Calculated properties

Compound & Space group & System & Functional & Remark & ΔE_f [eV/atom] & measured \\
\hline
Y0.75Sc1.25O3 & Ia-3 & random alloy & r2SCAN & - & -3.83 & - \\
Ba2CoF6 & I4/mmm & - & r²SCAN+U & - & -3.59 & - \\
Cd0.114Zn0.886Se & F-43m & random alloy & r²SCAN+rVV10 & - & -0.81 & - \\
Cu₀.₂₅Ag₀.₇₅InSe₂ & I4̄2d & random mixed crystal & r²SCAN+rVV10 & - & -0.50 & - \\
AgInS₁.₂₅Te₀.₇₅ & I4̄2d & random mixed crystal & r²SCAN+rVV10 & - & -0.45 & - \\
BaAs₂O₆ & C2/c & - & r2SCAN & - & -1.91 & - \\
Mo₀.₃₇₅In₀.₆₂₅N & P6₃mc & random mixed crystal & r2SCAN & The cell didn't keep the structure that is given, since its atoms moved up to 1.7 Å from their sites and it was strained by 5%, so its values are those of a distorted form & -0.03 & - \\
SnTe₀.₇₄₁S₁.₂₅₉ & P3̄m1 & random mixed crystal & r²SCAN+rVV10 & - & -0.34 & - \\
Ni₃Ge₀.₇₅Sn₀.₂₅ & Pm3̄m & random mixed crystal & r2SCAN & - & -0.20 & - \\
C9H6O8Pb2 & P-1 & - & r²SCAN+rVV10 & - & -0.78 & - \\
AlAs₀.₁₀₈P₀.₈₉₂ & F4̄3m & random mixed crystal & r2SCAN & - & -0.73 & - \\
Mo₀.₇₆₂W₀.₂₃₈S₂ & P6₃/mmc & random mixed crystal & r²SCAN+rVV10 & - & -0.97 & - \\
HfCoP & Pnma & - & r2SCAN & - & -1.10 & - \\
FeZr₀.₅Sn₁.₅ & I4/mcm & random mixed crystal & r2SCAN & - & -0.01 & - \\
Sc0.5Sr0.5Ge & Cmcm & random alloy & r2SCAN & - & -0.66 & - \\
Mg₀.₂Zn₁.₈PN₃ & Cmc2₁ & random mixed crystal & r2SCAN & - & -0.60 & - \\
S₀.₀₇₁Sn₀.₉₂₉O₂ & P4₂/mnm & random mixed crystal & r2SCAN & - & -1.74 & - \\
Zn₀.₈₇₅Mg₀.₁₂₅SiN₂ & Pna2₁ & random mixed crystal & r2SCAN & - & -1.02 & - \\
alpha-LaS2 & P21/c & - & r2SCAN & - & -2.15 & LaS2 (phase not stated): formation enthalpy -145 kcal/mol (298 K) \\
BiAs₀.₇₅V₀.₂₅O₄ & I4₁/a & random mixed crystal & r2SCAN & - & -1.60 & - \\
full-Heusler MnCo₂Ge & - & - & r2SCAN & - & -0.27 & formation enthalpy -126.4 kJ/mol (powder, 298 K, high-temperature direct synthesis calorimetry) \\
GaInCuAgSe₄ & I4̄ & - & r²SCAN+rVV10 & - & -0.53 & - \\
Zr0.25Mg0.75 & P63/mmc & random alloy & r2SCAN & - & 0.06 & - \\
CuPt-ordered In2SbAs & R3m & - & r²SCAN+rVV10 & - & -0.25 & - \\